First-principles data

According to GGA-PBEsol, Ce2CuS4 [I4/mmm] has a formation energy per atom of -1.4 eV per atom.
At the r²SCAN level, Pb$_2$TiSnO$_6$ [Pmm2] (+1% uniaxial strain along [100], other dimensions held) shows a reciprocal of the direction-averaged inverse hole effective mass of 0.609 m0, an E$_{strain}$ of 1.027 meV per atom and an axial stress under uniaxial loading (tensile positive) of 2.443 GPa.
At the GGA-PBE level, Pb$_2$ZrSnO$_6$ [Amm2] shows a theoretical E$_g$ (direct) of 2.318 eV.
At the r²SCAN+D3(BJ) level, InGa$_7$Se$_7$S [P3m1] shows a lattice parameter a of 3.761 Å, a lattice constant c of 32.28 Å, a mass density of 4.987 g/cm3, an average nearest-neighbor distance ⟨d$_{NN}$⟩ of 2.457 Å, a shortest S–neighbor distance in the first coordination shell of 2.385 Å and a longest S–neighbour distance in the first coordination sphere of 2.385 Å.
At the SevenNet-l3i5 (machine-learned potential) level, OsAgS$_3$ [R3c] (-2% biaxial strain in the (0001) plane) shows a mean biaxial stress (tension positive) of -1.953 GPa.
According to PW91, t-HfO$_2$ has a theoretical E$_g$ (direct) of 4.756 eV. In experiments on HfO2 (monoclinic, P21/c), the smallest direct gap is 5.61 eV (powder, 300 K, diffuse reflectance).
According to RPBE, SrHfS$_3$ [P4mm] (remark: doubtful: it includes the strain energy of another functional's geometry) has a formation energy per atom of -1.7 eV per atom.
At the PET-OMAD-S (machine-learned potential) level, MgPtAgGa [F-43m] (at 4 GPa) shows a V/N of 15 Å³/atom.